DFT results

DD-r2SCANH with spin-orbit coupling run on Na2Tl2SiSe4 (space group C2/c) finished: theoretical band gap = 2.94 eV
r2SCAN+rVV10 run on LiC2H (space group P21/m) finished: theoretical band gap = 4.39 eV
HSE06 run on Sr2UN3Br (space group P63/mmc) finished: theoretical band gap = 2.09 eV
HSE06 run on CsCrBr3 (space group C2/c) finished: theoretical band gap = 2.80 eV
HSE06 run on Na2CuSb (space group Cmcm) finished: theoretical band gap = 0.98 eV
HSE06 run on NdTiTaO6 (space group Pna21) (remark: 4f levels left out) finished: theoretical band gap = 4.72 eV
PBE run on NaBaHg2Sn2 (space group P-6m2) finished: theoretical band gap = 0.00 eV
DD-r2SCANH with spin-orbit coupling run on tellurite (TeO2) finished: theoretical band gap = 3.87 eV [observed: optical gap 3.7 eV (optical absorption)]